Calculated properties

At the PET-OMat-S+D3(BJ) (machine-learned potential) level, In2Al3GaAs4P2 in Cm, #8 (external pressure of 1 GPa) shows a V/N of 23.3 Å³ per atom.
According to LAK, barium lutetium telluride (BaLuTe2) in P4/mmm, #123 has a V/N of 37.1 Å³ per atom.
According to SG4, magnesium nickel gold nitride (MgNi2AuN) in P4/mmm, #123 has a V/N of 11.8 Å³ per atom.
At the vdW-DF2 level, Sr2Ag3In in Cm (at 1 GPa) shows a V/N of 28.9 Å³ per atom.
At the rMS-RPBEl level, intermetallic IrGa in P63/mmc, #194 shows a V/N of 15.7 Å³ per atom. Experimentally, IrGa (Pm-3m) has a volume of 13.55 Å³/atom (diffraction).
At the r²SCAN+D3(BJ) level, HfTiZr2S2Se6 in P1 shows a V/N of 23.9 Å³ per atom.
At the DFT (r2SCAN) level, intermetallic Sr3Zn in P4/mmm, #123 shows a V/N of 41.9 Å³ per atom.
At the DFT-PBEsol level, Pt2Cu2AsPS4 in Cm, #8 (external pressure of 4 GPa) shows a V/N of 16.2 Å³ per atom.